Simulation summary

Formula	Symmetry	System	Functional	Remark	Result	experimental value
Al₃Pt₄Sc(112̄0) slab	R3̄m	thickness t = 4.3 Å	HSE12s	doubtful	density of states within about 0.2 eV of the Fermi level 0.438 states/eV per atom	-
Ag5Hg4P8Cl5	C2/m	neutral Ag vacancy (3-fold site), 44-atom cell, from the pure elements	LDA	doubtful: it includes the strain energy of another functional's geometry	formation energy 1.21 eV	-
CoMnBaP₂	-	(100)-cut slab, t ≈ 8 Å, outermost Mn atoms replaced with Ni	PBEsol	-	work function 3.84 eV	-
AlP (aluminum monophosphide)	P4₂/mnm	-	PBEsol+D3(BJ)	-	calculated band gap 1.72 eV	AlP (phase not stated): band gap 2.45 eV (approximate)
AlScAs₂S₈	P4̄	-	LDA	-	volume 22.7 Å³ per atom	-
Ti₂La₂SiO₉	C2/m	bismuth dopant on a titanium site (site 1 of 2), 1/4 substitution	rSCAN	doubtful	calculated widest gap near the Fermi level 1.245 eV	-
SnPb₄SSe₄(100) slab	C2/m	thickness t = 12.3 Å	r2SCAN+SOC	-	ionization potential 4.82 eV	-
KMnF₄ (potassium tetrafluoromanganate(III))	P2₁/c	-	BEEF-vdW	-	largest spin moment on one atom 3.687 μB	ordered moment 2.83 μB (for Mn, 1.5 K, neutron powder diffraction)
Nb₂TaHf₃C₆	C2/m	-	r2SCAN	-	shortest distance between two atoms 2.242 Å	-
Zn₂HgTe₃(010) slab	Imm2	thickness t = 6.6 Å	HSE06	-	electron affinity 3.45 eV	-
ScCoPdAl	F-43m	(110) surface, 6.5 Å film	mBEEF	doubtful: it includes the strain energy of another functional's geometry	surface energy 1.65 J/m²	-
Pt₃YP(100) slab	I4mm	thickness t = 7.9 Å	PBEsol	-	density of states within about 0.2 eV of the Fermi level 0.514 states/eV per atom	-